crystal & symmetry & case & lab value & method & result \\
\hline
Ta$_2$MoHg & Fm-3m, cubic & - & - & PBE & density of states at the Fermi level 0.306 states/eV per atom; mean Fermi velocity 2.590 10⁵ m/s \\
SnGe$_3$ & P3m1, trigonal & - & - & SCAN & density of states within about 0.2 eV of the Fermi level 0.069 states/eV per atom \\
Zn$_5$S$_3$Se$_2$ & R3m, rhombohedral & at 1 GPa & - & PBEsol & hole mass (harmonic mean over directions) 0.329 m_e \\
CdZn$_{11}$ & Pmm2, orthorhombic & +0.5% biaxial strain in the (100) plane & - & PBE & lattice constant a 2.780 Å; lattice constant b 13.97 Å; lattice constant c 4.866 Å; density 7.304 g/cm³; mean distance to the nearest neighbour 2.757 Å; shortest distance from Cd to its first shell of neighbours 2.780 Å \\
ZrTi$_3$O$_8$ & C222, orthorhombic & -3% uniaxial strain along [001] & - & PET-OMat-S (machine-learned potential) & energy relative to the unstrained cell 4.992 meV/atom; uniaxial stress, positive in tension -4.144 GPa \\
HfV$_2$O$_6$ & C222, orthorhombic & -1% biaxial strain in the (100) plane & - & PBE & density of states within about 0.2 eV of the Fermi level 0.241 states/eV per atom; spin polarisation near the Fermi level 97.81 %; largest spin moment on one atom 0.939 μB; energy relative to the unstrained cell 1.173 meV/atom; mean in-plane stress, positive in tension -0.827 GPa \\
bcc Fe & - & - & C12 = 135 GPa (α, single crystal, 298 K), C44 = 116 GPa (bcc, 250 K), ordered moment = 2.2 μB (for Fe, polarized neutron diffraction), Poisson's ratio = 0.293 (bcc), longitudinal speed of sound = 5950 m/s (293 K), transverse speed of sound = 3.26 km/s & PBEsol & elastic constant C12 166.2 GPa; elastic constant C44 125.4 GPa; largest spin moment on one atom 2.084 μB; Poisson's ratio (Hill average) 0.296; longitudinal speed of sound in a polycrystal 6.409 km/s; transverse speed of sound in a polycrystal 3.450 km/s \\
α-MoGe$_2$ & - & - & - & rSCAN & density of states within about 0.4 eV of the Fermi level 0.121 states/eV per atom \\
PdNi$_7$Si$_8$ & Cm, monoclinic & -3% biaxial strain in the (001) plane & - & r²SCAN & volume 12 Å³ per atom \\
VZrSe$_4$ & P-6m2, hexagonal & on the lattice of VReSe4 & - & LDA & density of states within about 0.2 eV of the Fermi level 0.628 states/eV per atom; spin polarisation near the Fermi level -9.46 %; largest spin moment on one atom 0.517 μB \\
Al5P3As2 & Cm & - & - & PET-OMat-S (machine-learned potential) & lowest optical phonon at the zone centre (negative if imaginary) 84.16 cm⁻¹ \\
Au8O3S & P-42m & +1.6% biaxial strain in the (001) plane & - & HSE06@PBE & theoretical band gap 1.5 eV \\
Ba2YCu3O8 & P4/mmm & -0.75% biaxial strain in the (100) plane & - & PBEsol & volume 12 Å³ per atom \\
MnO$_2$ & I4/m, tetragonal & spins ferromagnetic & MnO2 (I4/m): volume = 11.43 Å³/atom (diffraction) & PBE & volume 12 Å³ per atom \\
HfSSe & C2/m, monoclinic & +1.5% shear strain between [010] and [001] & - & PBE+D3(BJ) & hole mass (harmonic mean over directions) 0.269 m_e; energy relative to the unstrained cell 0.862 meV/atom; shear stress 0.800 GPa \\
Ga$_2$SbI & P-6m2, hexagonal & - & - & LDA & density of states within about 0.2 eV of the Fermi level 0.425 states/eV per atom \\